First-principles data

r²SCAN predicts that PdPt6Ti (P4/mmm) (+2% biaxial strain in the (001) plane, other dimensions held) has an electronic density of states near the Fermi level (within about 0.2 eV) of 0.912 states/eV per atom, a strain energy of 19.05 meV atom⁻¹ and an average in-plane stress (tensile positive) of 9.514 GPa.
r²SCAN gives AgPt2Mg3 (P4/mmm) a heat of formation of -0.68 eV per atom.
optB88-vdW predicts that Mo2Ta2Se5Te3 (P3m1) has an electronic density of states near the Fermi level (within about 0.4 eV) of 0.427 states/eV per atom, a spin polarization near the Fermi level of -0.59 % and a highest spin moment of any atom of 0.113 Bohr magnetons.
r²SCAN predicts that Cu2HgSnSe2Te2 (Fmm2) has a lowest zone-centre optic mode frequency (negative when imaginary) of 31.70 1/cm, an orientation-averaged phonon thermal conductivity at 300 K of 1.673 W m-1 K-1 and an isotopically pure lattice thermal conductivity κ_pure at 300 K, averaged over x, y and z of 1.681 W m-1 K-1.
LDA gives Sn2STe (C2/m) (on the lattice of Ge2STe) a calculated VBM–CBM gap of 0.00 eV.
rigid-ion Morse (force field) gives zinc orthosilicate-III (-1% biaxial strain in the (010) plane) a volume per atom of 12.0 Å3/atom. Measurements on unstrained Zn2SiO4 (R-3) find a volume of 12.52 Å³/atom (diffraction).
GGA-PBEsol gives ZnMg3Cd2Te6 (P1) a volume per atom of 32.6 Å3/atom.
r²SCAN predicts that ordered AlP0.8Sb0.2 (I-4) has a heat of formation of -0.62 eV per atom.